DFT results

compound; space group; functional; remark; elastic stiffness c33 [GPa]; elastic stiffness c44 [GPa]; elastic stiffness c66 [GPa]; measured
antigorite m = 17 (Mg48Si34O85(OH)62); -; PBE+D3; it relaxed far from the starting structure; 177; 65.7; 17.7; -
hauerite (MnS2); -; r²SCAN+D4; -; 127; 38.2; 38.2; -
eitelite Na2Mg(CO3)2; -; PBE0; -; 98.7; 22.0; 65.7; -
tetragonal TlInSe2; I4/mcm, no. 140; MS2; -; 77.1; 13.2; 11.7; C33 = 83.54 GPa (single crystal, ultrasonic pulse-echo overlap), C44 = 11.88 GPa (single crystal, ultrasonic pulse-echo overlap), C66 = 11.24 GPa (single crystal, ultrasonic pulse-echo overlap)
Ca4GdO(BO3)3; Cm, no. 8; vdW-DF3-opt2; -; 162; 27.4; 50.9; -
cubic perovskite KMnF3; Pm-3m; rev-vdW-DF2; -; 117; 24.4; 24.4; C44 = 25.6 GPa (perovskite, single crystal, 298 K, Brillouin light scattering)
BaV2O6·H2O; P212121, no. 19; revPBE; it relaxed far from the starting structure; 15.9; 8.1; 18.5; -
W; -; optB88-vdW; -; 514; 137; 137; C44 = 160.7 GPa (single crystal, 300 K, adiabatic)
YGG (Y3Ga5O12); -; rev-vdW-DF2; -; 266; 87.1; 87.1; C44 = 95.5 GPa (garnet, single crystal, 300 K)
C15 NbCr2; Fd-3m; optB86b-vdW; -; 307; 65.7; 65.7; -
rock-salt NaCl; Fm-3m; r²SCAN0; -; 59.1; 13.9; 13.9; C44 = 12.6 GPa (rock-salt, single crystal, 293 K), C66 = 12.8 GPa (single crystal)
B1 SrTe; -; revPBE+D3; -; 92.6; 14.2; 14.2; -
Be; P63/mmc, no. 194; vdW-DF3-opt2; -; 385; 167; 142; C33 = 336.4 GPa (hcp, single crystal), C44 = 162.5 GPa (hcp, single crystal), C66 = 132.8 GPa (hexagonal, single crystal, 298 K)
thenardite-type Cd2SiO4; -; B3LYP; -; 272; 25.3; 38.3; -
LaB6; Pm-3m, no. 221; r²SCANh; -; 497; 95.7; 95.7; C44 = 84 GPa (single crystal, 200 K, ultrasonic)
Ca4LaO(BO3)3; Cm, no. 8; HSEsol; -; 167; 34.5; 47.0; -
delafossite CoPdO2; -; r²SCAN+D4; -; 610; 60.1; 111; -
CeB6; Pm-3m, no. 221; PBE+D3; -; 501; 75.4; 75.4; C44 = 81 GPa (experiment of Lüthi et al. 1984)
rhombohedral B4C; R-3m, no. 166; PBE+D3; -; 531; 145; 194; -
rock-salt BaS; Fm-3m, no. 225; DFT (PBE); -; 89.9; 18.7; 18.7; -
chalcopyrite AgGaS2; I-42d, no. 122; AM05; -; 83.3; 29.3; 36.4; C33 = 75.8 GPa (tetragonal, single crystal, 298 K), C44 = 24.1 GPa (tetragonal, single crystal, 298 K), C66 = 30.8 GPa (tetragonal, single crystal, 298 K)
K; Im-3m, no. 229; optB86b-vdW; -; 4.3; 2.9; 2.9; C44 = 1.9 GPa (bcc, 298 K)
tetragonal WSi2; I4/mmm; MS2; -; 575; 211; 214; C33 = 552.3 GPa, C44 = 211.6 GPa, C66 = 217.5 GPa
Re2P; Pnma, no. 62; r²SCAN0; -; 566; 259; 220; -